Simulation summary

rev-vdW-DF2 predicts that W4SeTe7 in P3m1 has a crystal density of 9.524 g/cm³, an average nearest-neighbor distance of 2.707 Å, an a-axis length of 3.505 Å, a c-axis length of 27.98 Å and a mean bond length between the W site and its 6 nearest neighbours of 2.714 Å.
GGA-PBEsol predicts that NbV3O8 in Cmmm has a V/N of 10.2 Å³/atom.
GGA-PBE gives CdZnTe2 in P3m1 (at 6 GPa) (remark: without LO-TO splitting) a highest optical phonon frequency at Γ of 198 cm⁻¹.
GGA-PBE predicts that Li6NBr3 in Fm-3m has a calculated minimum direct band gap of 2.333 eV.
r²SCAN gives Li2ScSbS4 in C2/m a hole effective mass m_h* harmonically averaged over directions of 0.590 mₑ.
r²SCAN predicts that Mn6CdGaC2 in P4/mmm (remark: doubtful: it includes the strain energy of another functional's geometry) has a formation enthalpy of -0.10 eV/atom.
r²SCANh gives InGaTe2 in P-6m2 (+0.8% equibiaxial strain in (0001)) a calculated band gap E_g of 0.78 eV.
GGA-PBEsol predicts that a sheet of tungsten dioxide has a conduction band minimum below the vacuum level of 4.91 eV.
GW (G0W0@PBE) predicts that CdZnSSe in P3m1 (+2% equibiaxial strain in (0001)) has a calculated band gap E_g of 1.87 eV. Measurements on Cd0.5Zn0.5S0.5Se0.5 (wurtzite, P63mc) find a band gap of 2.45 eV (film, 300 K, optical transmission).
LDA (VWN) gives Cr3C2N in P-62m (remark: doubtful) a density of states within about 0.2 eV of the Fermi energy of 0.402 states/eV per atom.
WC predicts that Fe5Co3Ni2 in P4/mmm (remark: doubtful: it includes the strain energy of another functional's geometry) has a formation enthalpy of 0.02 eV/atom.
PBE+D3(BJ) gives 1T-zirconium diselenide in P-3m1 a V/N of 24.3 Å³/atom.